* Ga$_5$PdRu$_4$ in P4/mmm: GGA-PBEsol formation energy per atom -0.4 eV atom⁻¹
* MgHf2Ni4Al in P-3m1: r2SCAN+rVV10 DOS near E$_F$ (about ±0.2 eV) 0.599 states/eV per atom
* MnScCl$_5$ in C2/c: PBEsol+DMFT maximum long-time d-shell magnetic moment in the paramagnetic phase 4.828 μ_B, largest instantaneous d-shell magnetic moment 4.846 μ_B
* Al$_4$YLaCa$_2$Si$_4$ in C2/m: HSE volume 22 Å³ per atom
* Al$_7$Ni$_3$Pt$_2$Co$_2$ in P4/mmm, biaxially strained by +2% in the (001) plane, cell otherwise fixed: r²SCAN DOS near E$_F$ (about ±0.4 eV) 0.465 states/eV per atom
* Al$_3$B$_3$Sb$_4$As$_2$ in P3m1, (0001) biaxial strain, ε = -1.6%: PET-OMAD-S (machine-learned potential) E$_{strain}$ 4.608 meV atom⁻¹, ⟨σ$_∥$⟩ (tension positive) -2.078 GPa
* Y3HfO in Pm-3m: r²SCAN volume 22 Å³ per atom
* Mn$_3$Ge in P6$_3$/mmc: PET-OMat-S (machine-learned potential) volume 12 Å³ per atom
* GeO$_2$ in P6$_3$/mmc: LDA+U (remark: doubtful) hole conductivity effective mass (directional harmonic mean) 2.041 mₑ
* FeLaBaAsO$_6$ in Cm: PBEsol+DMFT maximum long-time d-shell magnetic moment in the paramagnetic phase 3.803 μ_B, largest instantaneous d-shell magnetic moment 3.831 μ_B
* Pb$_7$S$_5$Se$_2$ in C2/m, biaxially strained by +3% in the (001) plane, cell otherwise fixed: GGA-PBEsol E$_{strain}$ 18.50 meV atom⁻¹, ⟨σ$_∥$⟩ (tension positive) 3.490 GPa
* AgCo$_7$Ta$_4$ in R-3m, uniaxial [1-100] strain of -2%: HSEsol DOS near E$_F$ (about ±0.4 eV) 0.549 states/eV per atom, spin polarization ratio near the Fermi energy 12.94 %, maximum spin magnetic moment on a single atom 2.100 μ_B
* PbHg2STe2 in Imm2: HSE computed direct gap E$_g$,dir 1.208 eV
* ordered Mg$_{0.6}$Zn$_{0.3}$Hg$_{0.1}$S$_{0.2}$Te$_{0.8}$ in Cm, (100) biaxial strain, ε = +2%: r²SCAN volume 31 Å³ per atom
* SnCa$_3$O$_5$ in I4/mcm: GGA-PBEsol (remark: without LO-TO splitting) highest optical phonon frequency at Γ 754 cm⁻¹
* HfTi$_2$CrN$_4$ in Cmmm, uniaxial [010] strain of +0.5%: GGA-PBEsol unit-cell parameter a 5.914 angstrom, b-axis lattice constant 8.521 angstrom, unit-cell edge length c 3.045 angstrom, theoretical density 8.272 g/cm^3, mean nearest-neighbor separation 2.102 angstrom, shortest Ti–X distance (X in the first shell) 2.123 angstrom
* Sn$_4$Ru$_3$ in R-3m: GGA-PBEsol theoretical density 10.14 g/cm^3, mean nearest-neighbor separation 2.719 angstrom, unit-cell parameter a 4.513 angstrom, mean distance between the ruthenium site and the 8 closest atoms 2.762 angstrom
* AlK$_3$F$_6$ in Fm-3m, starting from the Fm-3m structure: LDA volume 15 Å³ per atom
* TaLaN$_2$O in Fmmm: r²SCAN formation energy per atom -2.2 eV atom⁻¹
* Pt5Cu3 in R-3m: MACE-MPA-0 (machine-learned potential) (remark: without LO-TO splitting) highest optical phonon frequency at Γ 207 cm⁻¹
* C$_{28}$H$_{26}$N$_4$S$_4$ in P-1, at a pressure of 1.5 GPa: r2SCAN+D3(BJ) unit-cell parameter a 5.130 angstrom, b-axis lattice constant 6.821 angstrom, unit-cell edge length c 17.58 angstrom, theoretical density 1.595 g/cm^3, mean nearest-neighbor separation 1.198 angstrom, shortest S–X distance (X in the first shell) 1.724 angstrom; vs lab value: C28H26N4S4 (P-1): a = 5.27, b = 7.28, c = 18.461 Å (single crystal, 133 K, single-crystal X-ray diffraction, on the paper's own axes)
* Rh$_3$Mn$_2$In in P4/mmm: GGA-PBEsol volume 14 Å³ per atom
* ordered Sc$_{0.4}$In$_{0.4}$Ga$_{0.2}$N in R3m: SCAN (remark: doubtful) hole conductivity effective mass (directional harmonic mean) 0.463 mₑ
* Ni$_7$VGe$_2$ in I4/mmm, at a pressure of 6 GPa: AM05 volume 12 Å³ per atom
* AlB2-type ZrB$_2$, uniaxial [1-100] strain of -1%: PET-OMat-S (machine-learned potential) E$_{strain}$ 1.695 meV atom⁻¹, tension-positive uniaxial stress -5.229 GPa
* C6H11NO2 in Pna21, at 8 GPa: rVV10 volume 6 Å³ per atom
* Ag$_2$ZnSiTe$_3$S in P1: TASK hole conductivity effective mass (directional harmonic mean) 0.312 mₑ
* AlCoIrMn in P4/nmm, uniaxial [001] strain of +1.6%: r²SCAN DOS near E$_F$ (about ±0.2 eV) 0.582 states/eV per atom, spin polarization ratio near the Fermi energy 22.32 %, maximum spin magnetic moment on a single atom 3.561 μ_B, element-resolved orbital moment for the most magnetic element 0.036 μ_B, E$_{strain}$ 1.566 meV atom⁻¹, tension-positive uniaxial stress 2.521 GPa
* RuV$_{10}$ in C2/m, (001) biaxial strain, ε = +2%: GGA-PBEsol volume 13 Å³ per atom
* GaY$_3$O$_6$ in Cmc2$_1$, uniaxial [100] strain of +1.6%: PET-MAD-S 1.6+D3(BJ) (machine-learned potential) E$_{strain}$ 2.268 meV atom⁻¹, tension-positive uniaxial stress 3.449 GPa
* Al$_2$ScLaO$_6$ in P-3m1, +1.5% axial strain along [11-20] at fixed cross-section: PET-OMat-S (machine-learned potential) E$_{strain}$ 1.758 meV atom⁻¹, tension-positive uniaxial stress 3.057 GPa
* Cu$_2$La$_2$O$_5$ in Pbam, (001) biaxial strain, ε = -1.2%: MACE-MPA-0 (machine-learned potential) volume 12 Å³ per atom; vs lab value: unstrained Cu2La2O5 (Pbam): volume = 12.52 Å³/atom (296 K, diffraction)